## hexagonal KNbO₂ (space group P6₃/mmc)
r²SCAN results
ΔEf: -2.3 eV per atom

## tetragonal silver gallium ditelluride (AgGaTe₂) (space group P-4m2)
r²SCAN results
incompressibility: 46 GPa
measured: AgGaTe2 (chalcopyrite, I-42d): bulk modulus 35.7 GPa

## orthorhombic In₂₄GeBi₂₂Te (space group Pmm2)
r2SCAN+rVV10 results
computed electronic band gap: 0.0 eV

## orthorhombic Zn₃AlAsS₃ (space group Pmn2₁)
r²SCAN results
incompressibility: 73 GPa

## cubic Hg₃In₂Te₂O₁₂ (space group Pn-3)
r2SCAN+rVV10 results
volumetric mass density: 8.58 g/cc
energy relative to the most stable decomposition products: 78 meV/atom
cohesive energy: 3.56 eV per atom

## Ir16Ge19B (space group P1)
r²SCAN results
magnetization M: 0.0 μB per atom

## monoclinic Ca₂Zr₃Ge₄ (space group P2₁/c)
GGA-PBEsol results
magnetization M: 0.0 μB per atom

## orthorhombic B₂AsP (space group Pna2₁)
the study of doping limits (r2SCAN+rVV10, against HSE06's band edges) results
n-type doping limit below the CBM: -0.12 eV
Fermi-level limit for hole doping, measured upward from the top of the valence band: -1.21 eV

## hexagonal Ca₃Sc₂Sn₃ (space group P6₃/mcm)
r²SCAN results
ΔEf: -0.7 eV per atom

## hexagonal cadmium metaborate (CdB₂O₄) (space group P6₃)
r2SCAN+U, scaled to measurement results
photoluminescence (PL) emission energy of divalent manganese from r2SCAN with a Hubbard U correction: 2.25 eV

## orthorhombic Co₃BeSi₂(131) surface (space group Cmmm)
r²SCAN results
surface energy: 2.0 J m-2

## orthorhombic LaInSeS₂ (space group Pnma)
r2SCAN+rVV10 results
ΔEf: -1.6 eV per atom

## BaMg2O3 (space group Immm), (001) surface
r²SCAN results
surface energy: 0.9 J m-2

## cubic Rb₂NaGdH₆ (space group Fm-3m)
r²SCAN results
average volume per atom: 19 Å^3/atom

## MAB phase manganese aluminium boride
r²SCAN results
modulus of rigidity (G): 140 GPa
E: 314 GPa
measured: shear modulus 102 GPa (with 9 to 12 vol% of impurity phases, at 300 K, by resonant ultrasound spectroscopy, on a polycrystal), Young's modulus 243 GPa (with 9 to 12 vol% of impurity phases, at 300 K, by resonant ultrasound spectroscopy, on a polycrystal)

## hexagonal Mn₃Co₂As₅(10-12) surface (space group P6₃/mmc)
r²SCAN results
work function φ: 4.9 eV